tetragonal Ti₃InZn₂ [#123] by rSCAN (remark: doubtful: it includes the strain energy of another functional's geometry) => ΔHf -0.22 eV/atom
orthorhombic Rb₂AuBr [#63] by r²SCAN+SOC => ΔHf -1.17 eV/atom
tetragonal Au₂PdSn [#119] by TM => ΔHf -0.26 eV/atom
tetragonal FrBa₂F₅ [#139] by PET-MAD-S 1.6 (machine-learned potential) => ΔHf -3.72 eV/atom
tetragonal ordered CuGe₀.₅Si₀.₅As₂ [#121] by r²SCAN => ΔHf -0.06 eV/atom
tetragonal NiB [#141] by LDA => ΔHf -0.28 eV/atom [lab value: NiB (Cmcm): formation enthalpy -46 kJ/mol (quoted from thermochemical reference data)]
W2Co6Al3Cu [I4mm] by HSE => ΔHf 0.06 eV/atom
tetragonal BeCdSi₂As₄ [#82] by GGA-PBEsol => ΔHf -0.11 eV/atom
V6C3N2 [C2/m] by PET-OMAD-S (machine-learned potential) => ΔHf -0.90 eV/atom
hexagonal ordered Hf₂Se₀.₅S₀.₅ [#187] by r²SCAN => ΔHf -1.05 eV/atom
monoclinic Co₃PdNi₈ [#12] by PET-OMat-S (machine-learned potential) => ΔHf 0.02 eV/atom
orthorhombic Sr₂AuSb [#38] by TPSS => ΔHf -0.88 eV/atom